DFT results

HfZrTi2As2 [I4mm] | AM05 | density of states within about 0.4 eV of the Fermi level 0.591 states/eV per atom
W2VSe6 [C2/m] | HSE06 hybrid DFT | largest spin moment on one atom 1.340 μB
Mg4Hg4S7Se [P3m1] | PET-OMat-S+D3(BJ) (machine-learned potential) | shear modulus (Hill average) 15.59 GPa | Young's modulus (Hill average) 42.78 GPa | elastic constant C11 77.55 GPa | elastic constant C12 48.95 GPa | elastic constant C13 39.86 GPa | elastic constant C33 88.35 GPa
ThBi [R-3m] | DFT (PBEsol) | lattice constant a 3.627 Å | lattice constant c 15.75 Å | density 12.24 g/cm³ | mean distance to the nearest neighbour 3.358 Å | shortest distance from Bi to its first shell of neighbours 3.358 Å | longest distance from Bi to its first shell of neighbours 3.627 Å
SnSTe [P3m1] | RPA@r2SCAN | formation energy -0.3 eV/atom
beta-stannous sulfide | HSE12s | computed smallest direct gap 1.189 eV; vs experiment: SnS (Pnma): smallest direct gap 1.23 eV (20 K, photoreflectance)
SrCaPd2O6 [Amm2] | DD-PBE0 | computed band gap 1.6 eV
Ti5Cu3Al2 [P3m1] | PET-OMat-S (machine-learned potential) | bulk modulus 99 GPa
Ca3CrN3 [Cmcm] | DFT (PBEsol) | volume 15 Å³/atom; vs experiment: volume 15.72 Å³/atom (diffraction)
Y4PtGa3 [Imm2] | OFR2 (remark: doubtful: it includes the strain energy of another functional's geometry) | formation energy -0.9 eV/atom
Fe6InSi [R-3m] | r2SCAN+rVV10 (remark: doubtful: it includes the strain energy of another functional's geometry) | formation energy 0.0 eV/atom
Y4Co3Pt [P4/mmm] | r2SCAN meta-GGA (remark: doubtful) | formation energy -0.5 eV/atom